barium hydride chloride (BaHCl) (P4/nmm)
functional: PET-OMAD-S (machine-learned potential)
atomic volume: 22.4 Å³ per atom
experiment: volume 23.29 Å³/atom (diffraction)

barium dichloride (BaCl2), (10-10) film, about 14 Å thick, with I for the outermost Cl
functional: HSE06@PBE
computed Eg (direct): 4.644 eV

ordered Si1.5Ge1.5N4 (Cc), carbon substituting for nitrogen (site 4 of 8), 1 in 16
functional: PBEsol+D3
remark: doubtful: it includes the strain energy of another functional's geometry
energy of substitution: 3.65 eV

TaNbW2Si8(010) (Cmm2), 12.0 Å film
functional: PBEsol
work function Φ: 4.35 eV

Al3NPAs(11-20) (P3m1), 7.3 Å film
functional: PBEsol
γ_surf: 0.42 J/m^2

tsumgallite (HGaO2), (010) facet, 7.4 Å film
functional: PBEsol
ionization potential (IP): 6.71 eV

ZrTiNb2B8 (Cmmm)
functional: PET-OMat-S (machine-learned potential)
arithmetic mean of the Voigt and Reuss shear moduli: 216.0 GPa
VRH-averaged elastic modulus E: 500.8 GPa
highest Γ-point phonon frequency of the simulation cell: 837.2 1/cm
alloy formation enthalpy from the P6/mmm parent compounds ZrNb3B8 and ZrTi3B8: -10.14 meV/atom
Poisson's ratio νH in the Hill approximation: 0.159
vL (polycrystal): 9.376 km s⁻¹

SiO2 (P1), Al substituting for Si (site 2 of 4), 1 in 8
functional: PBEsol
unit-cell parameter a: 4.964 Å
cell length b: 7.122 Å
lattice parameter c: 7.259 Å
⟨dNN⟩ (dopant site, 4-fold coordination): 1.737 Å
relative change in mean atomic volume: 2.431 %

ordered Ga0.75Al0.25N (Cmmm), carbon substituting for nitrogen (next to 1 Al and 5 Ga), 12.5% C
functional: LDA
remark: doubtful: the moment doesn't fit the electron count, so bands are partly filled on this k-mesh
total spin moment per cell: 0.743 μB
largest single-site spin moment (m_max): 0.277 μB

CaGa2P2(11-20) (P63/mmc), 7.7 Å film
functional: HSEsol
computed Eg (direct): 1.038 eV

ordered Ba0.2Sr0.8 (R-3m), neutral strontium vacancy (next to 3 Ba and 9 Sr), 35-atom cell, Sr-rich
functional: PBEsol
energy of formation: 1.09 eV

ordered TiGa0.25Al0.75 (Cmmm), neutral aluminum vacancy (next to 3 Al, 1 Ga and 8 Ti), 32-atom cell
functional: rSCAN
mean density of states in a window of roughly ±0.4 eV centred on EF: 0.792 states/eV per atom

Mn2Fe2Co (C2/m), (110) surface, 11.1 Å film
functional: PBEsol
magnetic moment: 1.76 Bohr magnetons per atom

Ta2TiC3(001) (Immm), 4.7 Å film
functional: PBE
γ_surf: 3.85 J/m^2

YSc2AlN4(11-20) (R3m), 4.8 Å film
functional: LDA
computed bandgap: 1.19 eV

TiAgAl2 (P4/mmm)
functional: r2SCAN
unit-cell parameter a: 2.884 Å
lattice parameter c: 7.745 Å